DFT results

When Pb2UTeO8 in P2_1/c, #14 is calculated with HISS, the theoretical energy gap is 4.5 eV.
We ran HISS on Ga2Si2O7 in C2/m, #12 and found that its theoretical energy gap is 6.9 eV.
When BiAlS2 in P2/c, #13 is calculated with r2SCAN+SOC, the theoretical energy gap is 0.0 eV.
When the (10-10) FeTaB surface in P-62m, #189 (20.5 Å film) is calculated with hybrid DFT (HSE06), the theoretical energy gap is 0.0 eV.
When ScSiGeTaO8 in I-4m2, #119 is calculated with HSEsol, the theoretical energy gap is 5.4 eV.
When TiSi2-type Al2Ru is calculated with hybrid DFT (HSE06), the theoretical energy gap is 0.6 eV. Measurements on Al2Ru (Fddd) find a band gap of 0.3 eV (polycrystal, 95% dense, Arrhenius fit of resistivity above 500 K).
When the (11-20) MgKSbCl6 surface in P312, #149 (10.0 Å film) is calculated with HISS, the theoretical energy gap is 4.6 eV.
When the (001) TaRhO4 surface in P2/c, #13 (5.1 Å film) is calculated with r2SCAN+rVV10, the theoretical energy gap is 0.5 eV.
When WMo2La3N6 in C2/m, #12 is calculated with hybrid DFT (HSE06), the theoretical energy gap is 0.0 eV.
When the (010) KRbN4 surface in C2/m, #12 (6.7 Å film) is calculated with DFT (LDA), the theoretical energy gap is 0.0 eV.
We ran rev-vdW-DF2 on the (010) Rh5V surface in Cmmm, #65 (22.5 Å film) and found that its theoretical energy gap is 0.0 eV.
We ran DSH on Mo2PbCaO8 in I-4, #82 and found that its theoretical energy gap is 4.6 eV.
When Zr2HfS6 in P-31m, #162 is calculated with GLLB-SC, the theoretical energy gap is 2.0 eV.
When Rh2CaB2 in Fddd, #70 is calculated with DFT-PBEsol, the theoretical energy gap is 0.0 eV.
When a (10-10) film of TiV2 (about 13 Å thick, with Zn for the outermost V) is calculated with HSEsol, the theoretical energy gap is 0.0 eV.
When the (010) TaMg2N3 surface in C2/m, #12 (9.2 Å film) is calculated with HISS+SOC, the theoretical energy gap is 2.0 eV.
We ran MVS on the (101) PdRuTi4 surface in P4/mmm, #123 (11.7 Å film) and found that its theoretical energy gap is 0.0 eV.
When SnLiSr in P-6m2, #187 is calculated with HSEsol+SOC, the theoretical energy gap is 0.0 eV.
We ran rev-vdW-DF2 on a thin (110)-oriented layer of PtGe2 (about 11 Å thick, with Ni for the outermost Pt) and found that its theoretical energy gap is 0.0 eV.
We ran hybrid DFT (HSE06) on OsMo2Te4 in P-1, #2 and found that its theoretical energy gap is 0.8 eV.
When a sheet of Hf2ZrS3Se3 in P31m (2 layers) is calculated with DFT (r2SCAN), the theoretical energy gap is 1.0 eV.
When the (100) surface of BaMg2Ge2 in I4/mmm (9.2 Å film) is calculated with DFT-PBEsol, the theoretical energy gap is 0.0 eV.
We ran hybrid DFT (HSE06) on the (010) GaCd2CuS4 surface in Cm, #8 (3.9 Å film) and found that its theoretical energy gap is 2.7 eV.
When the (100) NbK2RbO4 surface in I-42m, #121 (14.8 Å film) is calculated with hybrid DFT (HSE06), the theoretical energy gap is 4.2 eV.